Simulation summary

At the r2SCAN level, Mg4Zr12N15 (space group Im-3m) (spin polarisation off) shows a volume of 12.1 Å³/atom. At the r2SCAN level, Sr23Hf4OsO32 (space group Cmmm) shows a volume of 17.0 Å³/atom. At the r2SCANh level, CaHg7Zn24S32 (space group Cm) shows a volume of 21.1 Å³/atom. According to r2SCAN, Cu6ZnO8 (space group Fm-3m) has a volume of 12.2 Å³/atom. At the r2SCAN level, LuAgGe (space group P-62m) shows a volume of 19.6 Å³/atom. At the r2SCAN+U level, CoIn11Mo12O48 (space group Cm) shows a volume of 12.0 Å³/atom. At the r2SCAN level, tetragonal cadmium phosphide shows a volume of 23.8 Å³/atom. When Cd3P2 (Pn-3m) is measured, the volume is 22.25 Å³/atom (diffraction). According to r2SCAN, YAl3N4 (space group Cm) has a volume of 12.2 Å³/atom. According to r2SCAN, Ti3Pd (space group Pm-3n) has a volume of 16.1 Å³/atom. At the r2SCAN+rVV10 level, CeHCl2 (space group P6_3/mmc) shows a volume of 21.9 Å³/atom. At the r2SCAN level, Ba2Zn(PO4)2 (space group P-3m1) shows a volume of 15.7 Å³/atom. According to r2SCAN, Ce2Co15Ga2 (space group R-3m) has a volume of 13.0 Å³/atom. According to r2SCAN, LaPtAl (space group Pnma) has a volume of 21.8 Å³/atom. According to r2SCAN, perovskite strontium cerate has a volume of 15.9 Å³/atom. According to r2SCAN0, PdPtF6 (space group R-3) has a volume of 13.1 Å³/atom. Experimentally, it has a volume of 13.11 Å³/atom (diffraction). According to r2SCAN+rVV10, KNa2GdBr6 (space group R3) has a volume of 32.4 Å³/atom. At the r2SCAN level, Li2PtSb (space group F-43m) shows a volume of 15.7 Å³/atom. According to r2SCAN, Chevrel-phase LaMo6Se8 has a volume of 21.3 Å³/atom. According to r2SCAN, La8Si5ON14 (space group P-1) has a volume of 14.6 Å³/atom. At the r2SCAN+rVV10 level, BaLu2Te4 (space group Pnma) shows a volume of 34.1 Å³/atom. In the lab, BaLu2Te4 (Pnma) shows a volume of 33.78 Å³/atom (293 K, diffraction). According to r2SCAN, HgSnS3 (space group C222_1) has a volume of 27.3 Å³/atom. According to r2SCAN, Sc6Ir7Ga16 (space group Fm-3m) has a volume of 16.2 Å³/atom. At the r2SCAN level, CrB-type YbSi shows a volume of 21.8 Å³/atom. At the HSE06+D3 level, HgCdTeSe (space group R3m) shows a volume of 30.6 Å³/atom. At the r2SCAN level, CsPdTe (space group C2/m) shows a volume of 36.8 Å³/atom. According to PBEsol, Ta5Mo4Co (space group P4/mmm) has a volume of 15.9 Å³/atom. According to r2SCAN+rVV10, AgHg2InS4 (space group Cm) has a volume of 24.9 Å³/atom. According to r2SCAN, MgZr2In5 (space group Pbam) has a volume of 21.8 Å³/atom. At the r2SCAN level, Zr4TaC5 (space group I4/mmm) shows a volume of 12.6 Å³/atom. At the HSE06 level, Ba8La15SbO32 (space group R-3m) shows a volume of 20.3 Å³/atom. At the r2SCAN+rVV10 level, ordered Ga0.5Al0.5PS4 (space group P222) shows a volume of 25.2 Å³/atom. According to r2SCAN, CsHgBrCl2 (space group P4/mmm) has a volume of 31.9 Å³/atom.